Within PBEsol, Cs₂PbGeBr₆ [Fm3̄m] (with the lattice vectors of Cs₂PbGeCl₆) is found to have a mean distance to the nearest neighbour of 2.872 Å and a mean distance from the Br site to its 2 nearest neighbours of 2.707 Å. Within PBE, InGa₃N₄ [P3m1] (-0.5% (0001) biaxial strain) is found to have a lattice constant a of 3.289 Å, a lattice constant c of 10.86 Å, a density of 6.203 g/cm³, a mean distance to the nearest neighbour of 1.983 Å, a shortest distance from N to its first shell of neighbours of 1.944 Å and a longest distance from N to its first shell of neighbours of 2.196 Å. Within r2SCAN, MnFe₂Pd₄Ni₅ [Pmm2] (+2% (001) biaxial strain) is found to have a density of states within about 0.4 eV of the Fermi level of 0.559 states/eV per atom, a spin polarisation near the Fermi level of -51.64 % and a largest spin moment on one atom of 3.802 μB. HfZr₂GeO₈ [P2/m] was studied in r2SCAN, where its computed band gap equals 2.72 eV. Within PBE, Er₃Hf₆Mo₄Ni [P6₃/mmc] is found to have a volume of 20.9 Å³/atom. LaIr3 [R-3m] (at 16 GPa) was studied in LAK, where its density of states within about 0.4 eV of the Fermi level equals 0.777 states/eV per atom. K₂Li₂TeSe₃ [P3m1] (at 0.5 GPa) was studied in WC, where its mean electron mass equals 0.32 m_e. zinc-blende boron antimonide was studied in r2SCAN+D3(BJ), where its computed smallest direct gap equals 3.053 eV. diamond (carbon) (at 2 GPa) was studied in PBE, where its computed smallest direct gap equals 5.587 eV. In the lab, C (diamond, Fd-3m) at ambient pressure shows a smallest direct gap of 7.4 eV (single crystal, 300 K, type IIa, optical). h-boron nitride [P6₃/mmc] (+1.6% [112̄0] uniaxial strain, lateral dimensions fixed) was studied in LDA, where its computed smallest direct gap equals 3.112 eV. Measurements on BN (hexagonal (layered), P63/mmc) find a smallest direct gap of 6.42 eV (film, 300 K, photocurrent excitation spectroscopy). Within r2SCAN, GeSb₂Se₂Te₂ [R3̄m] (+3% equibiaxial strain in (0001), other strain components zero) is found to have a mean distance to the nearest neighbour of 2.953 Å, a shortest distance from Ge to its first shell of neighbours of 2.878 Å and a longest distance from Ge to its first shell of neighbours of 2.878 Å. In4Sb2STe8 [C2/m] (on the lattice of Bi4Sb2STe8) was studied in r2SCAN (remark: doubtful), where its density of states within about 0.4 eV of the Fermi level equals 0.105 states/eV per atom.